{"compound": "monoclinic AsBe2P3Si2", "space_group": "C2", "method": "PBEsol", "mean atomic volume [A^3/atom]": 17}
{"compound": "tetragonal Au2CaIn2", "space_group": "I4/mmm", "method": "PET-OMat-S (machine-learned potential)", "formation energy [eV per atom]": -0.5}
{"compound": "Ir3PtSi4", "space_group": "P4/mmm", "method": "PBEsol", "formation energy [eV per atom]": -0.3}
{"compound": "ferroelectric orthorhombic zirconia", "system": "+1% biaxial strain in the (010) plane, other dimensions held", "method": "PBEsol", "E_strain [meV/atom]": 3.256, "average in-plane stress (tensile positive) [GPa]": 4.516}
{"compound": "chalcopyrite magnesium germanium phosphide", "method": "PBEsol on HSE06 bands with spin–orbit coupling", "orientation-averaged electron mobility at 300 K [cm2/V·s]": 427.0, "μe,ab (300 K) [cm2/V·s]": 472.9, "μe along c at 300 K [cm2/V·s]": 335.0, "hole mobility at 300 K averaged over x, y and z [cm2/V·s]": 306.1, "basal-plane hole mobility at 300 K [cm2/V·s]": 246.2, "c-axis hole mobility at 300 K [cm2/V·s]": 425.9}
{"compound": "hexagonal GePdTi", "space_group": "P-62m", "system": "-1% uniaxial strain along [11-20]", "method": "PET-OMat-S (machine-learned potential)", "mean atomic volume [A^3/atom]": 16, "observed": "unstrained GePdTi (P-62m): volume = 15.52 Å³/atom (293 K, diffraction)"}
{"compound": "tetragonal AlAu2Cu", "space_group": "P4/mmm", "method": "LDA", "remark": "without LO-TO splitting", "highest optical phonon frequency at Γ [cm⁻¹]": 228}
{"compound": "TiMoGe2Si2", "space_group": "Amm2", "system": "-2% uniaxial strain along [001]", "method": "r2SCAN", "near-Fermi-level density of states (DOS, window half-width ≈ 0.2 eV) [states/eV per atom]": 0.385, "E_strain [meV/atom]": 6.187, "stress along the uniaxial loading direction (positive for tension) [GPa]": -6.884}
{"compound": "TaW5", "space_group": "Cmmm", "method": "LDA", "B0 [GPa]": 325}
{"compound": "tetragonal CGa2Mn2Y", "space_group": "P4/mmm", "system": "-3% uniaxial strain along [100], other dimensions held", "method": "r2SCAN", "magnetization M [Bohr magnetons per atom]": 0.9}
{"compound": "rhombohedral Cu3Si2", "space_group": "R-3m", "method": "PBEsol", "B0 [GPa]": 145}
{"compound": "monoclinic Ag5Ba2S6Y", "space_group": "C2/m", "method": "r2SCAN", "lowest Γ-point phonon frequency excluding acoustic modes (imaginary reported as negative) [cm⁻¹]": 31.96, "⟨ε∞⟩": 6.449, "zero-frequency electronic refractive index (directional average)": 2.539}
{"compound": "hexagonal MnCoGe", "space_group": "P63/mmc", "system": "+0.8% biaxial strain in the (10-10) plane", "method": "r2SCAN", "remark": "without LO-TO splitting", "highest optical phonon frequency at Γ [cm⁻¹]": 290}
{"compound": "tetragonal Al4NSb3", "space_group": "I-42m", "system": "+4.5% uniaxial strain along [110], other dimensions held", "method": "HSE03+SOC", "theoretical minimum direct band gap [eV]": 0.475, "E_strain [meV/atom]": 18.47, "stress along the uniaxial loading direction (positive for tension) [GPa]": 5.516}
{"compound": "orthorhombic BPd2", "space_group": "Pnnm", "system": "-1.2% biaxial strain in the (100) plane", "method": "r2SCAN", "a-axis lattice constant [Å]": 4.793, "b-axis length [Å]": 5.074, "cell parameter along the c axis [Å]": 3.108, "density [g/cm³]": 9.825, "mean distance to the closest neighbouring atom [Å]": 2.102, "minimum first-shell coordination distance d_min of Pd [Å]": 2.102, "observed": "BPd2 (Pnnm): a = 4.692, b = 5.127, c = 3.11 Å (diffraction, on the paper's own axes); unstrained BPd2 (orthorhombic, Pnnm): density = 9.93 g/cm³ (theoretical density)"}
{"compound": "CuS", "space_group": "P63mc", "system": "-2.4% biaxial strain in the (0001) plane", "method": "OFR2", "theoretical Eg [eV]": 0.0}
{"compound": "hexagonal AlHf2", "space_group": "P-62m", "method": "SOGGA", "near-Fermi-level density of states (DOS, window half-width ≈ 0.2 eV) [states/eV per atom]": 0.648, "G_VRH [GPa]": 72.13, "isotropic Young's modulus in the Voigt–Reuss–Hill (VRH) scheme [GPa]": 179.1, "C11 [GPa]": 191.5, "C12 [GPa]": 59.31, "C13 [GPa]": 83.02}
{"compound": "rhombohedral Mg4S5Zn", "space_group": "R3m", "system": "on the lattice of Mg4ZnSe5", "method": "r2SCAN", "theoretical Eg [eV]": 2.7}
{"compound": "Nb6BiSb", "space_group": "Pm-3", "method": "LDA", "mean atomic volume [A^3/atom]": 18}
{"compound": "monoclinic FeOSe2Y", "space_group": "C2/m", "method": "HSE06", "remark": "doubtful: the cell isn't fully relaxed", "magnetization M [Bohr magnetons per atom]": 0.6}
{"compound": "AgGeSb", "space_group": "P213", "method": "HSE06", "remark": "doubtful: this method may have relaxed the cell to another structure than the given one", "near-Fermi-level density of states (DOS, window half-width ≈ 0.4 eV) [states/eV per atom]": 0.388}
{"compound": "rhombohedral IrNi3Ti2", "space_group": "R-3m", "method": "rSCAN", "near-Fermi-level density of states (DOS, window half-width ≈ 0.2 eV) [states/eV per atom]": 1.120}
{"compound": "LiAt", "space_group": "F-43m", "method": "LAK", "formation energy [eV per atom]": -1.3}
{"compound": "tetragonal BiHf2", "space_group": "I4/mmm", "method": "rMS-RPBEl", "mean atomic volume [A^3/atom]": 23}